DFT results

Compound	Symmetry	Case	Theory	Remark	Result	experimental value
monoclinic Al2In4As5Sb	Cm	+2% biaxial strain in the (100) plane	GGA-PBEsol	-	mean atomic volume 27.9 A^3/atom	-
MoSeTe	R3m	-1.2% biaxial strain in the (0001) plane	PBE+D3(BJ)	-	calculated bandgap 0.60 eV	-
rhombohedral ordered ZnGa0.5Al1.5O4	R-3m	-	SevenNet-0 (machine-learned potential)	-	mean atomic volume 10.0 A^3/atom	-
rhombohedral ZnSnO3 (zinc metastannate)	R32	-2.4% biaxial strain in the (0001) plane	rigid-ion Morse (force field)	-	strain energy 13.30 meV per atom; average of the two in-plane principal stresses (tension taken as positive) -8.246 GPa	-
rhombohedral InAlO3 (indium aluminum oxide)	R32	+1% biaxial strain in the (10-10) plane	GGA-PBEsol	-	strain energy 1.794 meV per atom; average of the two in-plane principal stresses (tension taken as positive) 3.075 GPa	-
orthorhombic Fe-Co-Pt-Ni compound Fe2Co3PtNi2	Pmmm	-	r²SCAN	-	heat of formation -0.14 eV atom⁻¹	-
MgAg2La	Fm-3m	-	vdW-DF-C09	without LO-TO splitting	highest Γ-point phonon frequency 191 cm^-1	-
ZnO	P42/mnm	-0.5% biaxial strain in the (001) plane	GGA-PBE	without LO-TO splitting	highest Γ-point phonon frequency 551 cm^-1	ZnO (P63mc): highest zone-centre phonon = 552 cm⁻¹ (the silent B1 mode, at 10 K, by inelastic neutron scattering, on a single crystal)